Simulation summary

B1 lead telluride was studied in PBEsol, where its Voigt–Reuss–Hill shear modulus equals 27.67 GPa, its isotropic Young's modulus in the Voigt–Reuss–Hill (VRH) scheme equals 68.94 GPa, its elastic stiffness coefficient c11 equals 127.5 GPa, its elastic stiffness coefficient c12 equals 4.07 GPa, its elastic stiffness coefficient c44 equals 15.07 GPa and its Poisson's ratio from the Hill-averaged bulk and shear moduli equals 0.246. As measured, it has a shear modulus of 21.1 GPa (300 K, ultrasonic pulse-echo), a Young's modulus of 54.1 GPa (300 K, ultrasonic pulse-echo), a C11 of 108 GPa (303.2 K, measured by Houston et al.), a C12 of 7.64 GPa (single crystal, 303.2 K), a C44 of 14.9 GPa (at 10 K) and a Poisson's ratio of 0.26. ordered Ga0.25Al0.75As [Cm, no. 8] (sheared by +3% between the [001] and [010] axes) was studied in GLLB-SC, where its harmonic average of the effective mass of holes over crystal directions equals 0.288 m₀. Within PBE, the barium zirconium lead oxide Ba2ZrPbO6 [P4/mmm, no. 123] (-1.5% (001) biaxial strain) is found to have a theoretical direct band gap of 0.601 eV. Within PBE+D3(BJ), ordered MoS0.25Se1.75 [Cm, no. 8] (+0.8% (100) biaxial strain) is found to have a unit-cell edge length a of 25.88 Å, a b-axis length of 3.288 Å, a lattice parameter c of 5.692 Å, a mass per unit volume of 6.810 g/cm^3, a mean nearest-neighbour (NN) spacing of 2.500 Å and a minimum first-shell coordination distance d_min of Mo of 2.408 Å. Within PET-OMAD-S (machine-learned potential), Li4AgCl5 [R-3m] (-1% uniaxial strain along [11-20]) is found to have a strain energy per atom of 0.257 meV atom⁻¹ and a stress along the uniaxial loading direction (positive for tension) of -0.479 GPa. wurtzite silicon carbide (at 10 gigapascals) was studied in HSE06, where its theoretical direct band gap equals 5.178 eV. In experiments on SiC (3C, F-43m) at ambient pressure, the smallest direct gap is 6.0 eV (298 K). wurtzite ZnO [P63mc] was studied in PBEsol, where its mean atomic volume equals 11.8 Å³/atom. In the lab, ZnO (P63mc) shows a volume of 11.90 Å³/atom (293 K, diffraction). TiWNS [P-6m2] was studied in LDA, where its DOS within ~0.2 eV of E_F equals 0.566 states/eV per atom. the platinum palladium germanide Pt3Pd5Ge8 [Pm, no. 6] (-0.5% (100) biaxial strain) was studied in PBE, where its mean atomic volume equals 16.7 Å³/atom. barium zirconate [I4/mcm, no. 140] was studied in PBEsol, where its m_e* equals 0.48 m₀. W5Mo2 intermetallic [Fmmm, no. 69] was studied in EAM (force field) (remark: without LO-TO splitting), where its ω_max(Γ) equals 260 1/cm. AlN [P63mc] (on the lattice of NbN) was studied in PBEsol, where its lowest zone-center optical phonon frequency (negative if imaginary) equals 143.6 1/cm. Within PBEsol, In2GeSiO7 [Cm, no. 8] (-0.75% (001) biaxial strain) is found to have a mean atomic volume of 12.4 Å³/atom. Within WC, CoCu3 intermetallic [Cmmm, no. 65] (under uniaxial strain of +3% in the [100] direction) is found to have a theoretical E_gap of 0.00 eV. B2Al4NAs5 [P3m1, no. 156] was studied in PBEsol, where its DOS within ~0.4 eV of E_F equals 0.130 states/eV per atom. Within HSE06@PBE, the calcium aluminum hafnium oxide CaAl2HfO6 [P4/mmm, no. 123] (at 6 gigapascals) is found to have a theoretical direct band gap of 4.799 eV. Ta2GaC MAX phase (under uniaxial strain of +1% in the [0001] direction) was studied in AM05, where its mean atomic volume equals 14.0 Å³/atom. Ir4PtNi2Al intermetallic [R-3m, no. 166] (cell parameters taken from Co4PtNi2Al) was studied in PBEsol, where its theoretical E_gap equals 0.00 eV. Within PBE, InSbTe3 [Immm, no. 71] (at 6 gigapascals) (remark: doubtful) is found to have a DOS within ~0.2 eV of E_F of 0.348 states/eV per atom. Within revPBE, gallium phosphide is found to have a theoretical direct band gap of 1.911 eV. In experiments on it, the smallest direct gap is 2.78 eV (298 K, at zone centre). Within PBE+U+D3(BJ), Mg5ZnSe6 [P4/mmm] is found to have a theoretical E_gap of 0.67 eV. Within PET-OMAD-S+D3(BJ) (machine-learned potential), ordered In0.25Ga0.75Te [P3m1, no. 156] (+1.6% (0001) biaxial strain) is found to have a strain energy per atom of 3.485 meV atom⁻¹ and a mean in-plane stress σ_∥ (positive = tensile) of 1.199 GPa. Within PBE, the barium tin zirconium oxide BaSnZr2O6 [Pmm2, no. 25] (-1.2% (010) biaxial strain) is found to have a unit-cell edge length a of 4.148 Å, a b-axis length of 8.473 Å, a lattice parameter c of 4.226 Å, a mass per unit volume of 5.974 g/cm^3, a mean nearest-neighbour (NN) spacing of 2.167 Å and a minimum first-shell coordination distance d_min of Sn of 2.382 Å. Within PBEsol, Al4TeSeP2 [Fmm2] (at 6 GPa) is found to have a first-shell Al bond distance (max.) of 2.625 Å and a relative volume variation of -12.08 %. Cu2In2S3Se [C2, no. 5] was studied in PBE, where its K_0 equals 60 GPa. CdZnTe2 [R3m] (-3.6% biaxial strain in the (0001) plane) was studied in WC, where its harmonic average of the effective mass of holes over crystal directions equals 0.139 m₀. Within PBEsol, Sn3AlN [Pm-3m] is found to have a DOS within ~0.2 eV of E_F of 0.488 states/eV per atom. the lutetium indium tantalum oxide LuInTa2O8 [P2, no. 3] (under biaxial strain of +3% in the (001) plane, other dimensions fixed) was studied in HSE06@PBE, where its theoretical E_gap equals 5.17 eV. Within PBE, CoAg intermetallic [P-6m2, no. 187] is found to have a DOS within ~0.2 eV of E_F of 0.984 states/eV per atom, a mean Fermi velocity ⟨v_F⟩ of 3.477 10⁵ m/s, a spin polarization around the Fermi energy of -69.76 % and a maximum site-projected spin moment of 1.888 μ_B. An ultrathin sheet of AlGaP2S6 was studied in LDA, where its ionization potential (IP) equals 5.25 eV. GeZrO4 [P-4m2, no. 115] was studied in PBE, where its formation energy per atom equals -2.23 eV/atom. the zirconium tin nitride Zr3Sn3N8 [R-3m, no. 166] was studied in BLYP, where its m_e* equals 0.31 m₀.